uranium diantimonide (space group #62) by HSE06 (remark: doubtful: it includes the strain energy of another functional's geometry) => formation energy -0.74 eV/atom; vs observed: USb2 (P4/nmm): formation enthalpy -176 kJ/mol (at 298 K, from a table of recommended values)
Zr2CoAu3 (space group #99) by MACE-MPA-0 (machine-learned potential) => formation energy -0.45 eV/atom
ordered HfSe1.25S0.75 (space group #6) by HSE06+D3(BJ) => formation energy -1.65 eV/atom
Ti2SiN (space group #166) by PBEsol => formation energy -1.26 eV/atom
NbMnGa (space group #107) by MACE-MPA-0 (machine-learned potential) => formation energy -0.17 eV/atom
Pb3CdSnTe5 (space group #166), R3m order with 14% unlike pairs by PET-MAD-S 1.6 (machine-learned potential) => formation energy -0.45 eV/atom
Pd6AlSn (space group Amm2) by PBEsol => formation energy -0.58 eV/atom
Ag2CuPO4 (space group P1) by HSE06 => formation energy -1.24 eV/atom
Sn4HgSe5 (space group #87) by PET-OMat-S (machine-learned potential) => formation energy -0.36 eV/atom
Sc4PtPd2Zn (space group #166) by r2SCAN+rVV10 => formation energy -0.91 eV/atom
GeSi5 (space group #156) by PET-OMat-S (machine-learned potential) => formation energy 0.02 eV/atom
MgPtGa (space group P-6m2) by HSE06 (remark: doubtful: it includes the strain energy of another functional's geometry) => formation energy -0.75 eV/atom
Mo6AlSi (space group #123) by r2SCAN => formation energy 0.05 eV/atom
Rh3Ni2Cu (space group #156) by TM (remark: doubtful: it includes the strain energy of another functional's geometry) => formation energy 0.10 eV/atom
Pb4CdSnS6 (space group #10) by r2SCAN (remark: doubtful: it includes the strain energy of another functional's geometry) => formation energy -0.63 eV/atom
ordered VSi0.5Ge0.5 (space group #47) by r2SCAN => formation energy -0.19 eV/atom
Pt2In (space group P63/mmc) by PET-OMat-S (machine-learned potential) => formation energy -0.34 eV/atom
Ti2Au2AlIn (space group P-4m2) by PBEsol => formation energy -0.39 eV/atom
TaS2H (space group #160) by rMS-RPBEl (remark: doubtful: it includes the strain energy of another functional's geometry) => formation energy -0.75 eV/atom
PbHg3Te4 (space group #121) by SCAN+rVV10 => formation energy -0.10 eV/atom
Na2Cu2CaBi2 (space group R-3m) by PBEsol => formation energy -0.28 eV/atom
carbon ditelluride (space group #62) by LDA (remark: doubtful: it includes the strain energy of another functional's geometry) => formation energy 1.36 eV/atom
SnS (space group Pm-3m) by PBEsol => formation energy -0.23 eV/atom; vs observed: SnS (Pnma): formation enthalpy -100 kJ/mol, or -0.52 eV per atom
H8Zn3P2O12 (space group #14) by PBEsol => formation energy -1.58 eV/atom; vs observed: H8Zn3P2O12 (β-hopeite, Pnma): formation enthalpy -4091.5 kJ/mol (298 K)